Simulation summary

Task: estimate the HSE result for skutterudite Rh₂Ge₃Se₃.
Answer: theoretical band gap 0.97 eV

Q: What does HSE give for triclinic C₁₄H₂₂Cl₄N₂NiO₁₀ in P-1?
A: The theoretical band gap is 4.93 eV.

Task: estimate the HSE result for orthorhombic Na₂GeP₂ in Ibam.
Answer: theoretical band gap 1.46 eV

Q: What does r2SCAN+U give for V6O11 in Cmcm?
A: The theoretical band gap is 0.00 eV.

Task: estimate the r2SCAN+U result for monoclinic Au₂FeCuO₆ in C2/c.
Answer: theoretical band gap 0.14 eV

Q: What does HSE give for cubic UO₂?
A: The theoretical band gap is 2.47 eV.
As measured, it has a band gap of 2.1 eV (fluorite (cubic), single crystal, spectroscopic ellipsometry).

Task: estimate the r²SCAN result for orthorhombic Pd₄Ca₂Si₃ in Cmce.
Answer: theoretical band gap 0.00 eV

Q: What does HSE give for monoclinic FeNaKO₃ in C2/c?
A: The theoretical band gap is 2.43 eV.

Task: estimate the r²SCAN result for hexagonal RhMgY in P-62m.
Answer: theoretical band gap 0.00 eV

Task: estimate the HSE result for monoclinic V₂PdS₅ in C2/m.
Answer: theoretical band gap 0.00 eV

Task: estimate the HSE result for monoclinic ScY₂Li₃Se₆ in C2/m.
Answer: theoretical band gap 2.30 eV

Task: estimate the HSE result for monoclinic Ca₂TeO₅ in C2/c.
Answer: theoretical band gap 4.48 eV

Q: What does HSE give for monoclinic PuNiLaS₄ in P2₁/m?
A: The theoretical band gap is 0.00 eV.

Task: estimate the HSE result for BaBiO(BO3) in Pnma.
Answer: theoretical band gap 5.00 eV

Q: What does r²SCAN give for Zn4Ta2O9 in Pbcn?
A: The theoretical band gap is 3.82 eV.

Task: estimate the r²SCAN result for Fe8Co2Si in C2/m.
Answer: theoretical band gap 0.00 eV

Q: What does HSE give for (ClO2)GeF5 in C2221?
A: The theoretical band gap is 3.93 eV.

Q: What does r2SCAN+rVV10 give for orthorhombic Li₂CsP in Pmmn?
A: The theoretical band gap is 1.33 eV.

Task: estimate the HSE result for BaCa2WN4 in Pbca.
Answer: theoretical band gap 3.65 eV

Q: What does HSE give for orthorhombic PuZnKSe₃ in Cmcm?
A: The theoretical band gap is 2.04 eV.

Q: What does r2SCAN+rVV10 give for In2Pa2Se5 in Cmce?
A: The theoretical band gap is 0.17 eV.

Q: What does HSE give for cubic Fe₂Y₂O₇ in Fd-3m?
A: The theoretical band gap is 0.00 eV.

Task: estimate the HSE result for trigonal Ga₂InAgCl₈ in P-3.
Answer: theoretical band gap 4.73 eV

Task: estimate the HSE result for Ba3UVS6 in R-3c.
Answer: theoretical band gap 2.03 eV